Computed values

formula  space group  case  measured  functional  result
Sc3GaAl4O12  R3  -  -  SevenNet-l3i5 (machine-learned potential)  lowest ω_opt(Γ) (< 0 if imaginary) 155.5 cm^-1
InAl3O6  Pc, #7  -  -  PBEsol  theoretical bandgap 3.48 eV
WSSe  -  sheet, isotropic in-plane strain of +3%  -  PBE  theoretical smallest valence-to-conduction band gap at the same k-point 1.467 eV
Al2AsSb  R3m, #160  -  -  PET-OMAD-S (machine-learned potential)  elastic tensor component C44 27.69 GPa
2H-MoTe2  P63/mmc  +1.5% uniaxial strain along [11-20]  MoTe2 (P63/mmc): band gap = 0.85 eV (ionic gate spectroscopy)  GW (G0W0 from PBEsol)  theoretical bandgap 0.99 eV
AlMo3  Immm, #71  -  AlMo3 (Pm-3n): density = 8.2 g/cm³  r²SCAN  a-axis lattice constant 3.177 Å; lattice parameter b 4.410 Å; c lattice constant 8.791 Å; volumetric mass density 8.489 g/cm3; ⟨dNN⟩ 2.657 Å; shortest center-to-vertex distance in the Al coordination polyhedron 2.718 Å
Si8C5Ge3  Cm, #8  -  -  LAK  theoretical bandgap 0.00 eV
Ge2SiC  P-6m2  at 1 GPa  -  r²SCAN+D3(BJ)  average volume per atom 20.6 Å³ per atom